DFT results

PBEsol predicts that Ag₄Cd₂SnGeS₈ (No. 6) (at 4.5 GPa) has a mean atomic volume of 21.6 A^3/atom.
HSE06 predicts that W₃Si₄ (No. 139) has a mean atomic volume of 13.7 A^3/atom.
PBEsol gives SrNiSn₂Ge (No. 107) a mean atomic volume of 22.1 A^3/atom.
HSE06 gives hexagonal-diamond Ge (No. 194) (+3% biaxial strain in the (11-20) plane) a mean atomic volume of 24.1 A^3/atom. When unstrained Ge (Fd-3m) is measured, the volume is 22.64 Å³/atom (298 K, diffraction).
SCAN gives RuGa₂ (No. 70) (+1% biaxial strain in the (001) plane) a mean atomic volume of 14.0 A^3/atom.
PBEsol gives Pt₂Si₃ (No. 194) a mean atomic volume of 15.9 A^3/atom.
GFN1-xTB (tight binding) predicts that SnGe4Si7 (P3m1) (-1.5% biaxial strain in the (0001) plane) has a mean atomic volume of 22.9 A^3/atom.
PBEsol gives Pb₄Zn₂Se₃Te₃ (No. 12) (at 6 GPa) a mean atomic volume of 24.7 A^3/atom.
rVV10 predicts that CH₄N₂Se (No. 113) has a mean atomic volume of 13.5 A^3/atom.
HSE06 gives Cs3RbOI2 (Immm) a mean atomic volume of 46.4 A^3/atom.
rev-vdW-DF2 predicts that V₂MoSe₆ (No. 187) has a mean atomic volume of 20.8 A^3/atom.
BEEF-vdW predicts that La₂NiSb (No. 62) has a mean atomic volume of 28.1 A^3/atom.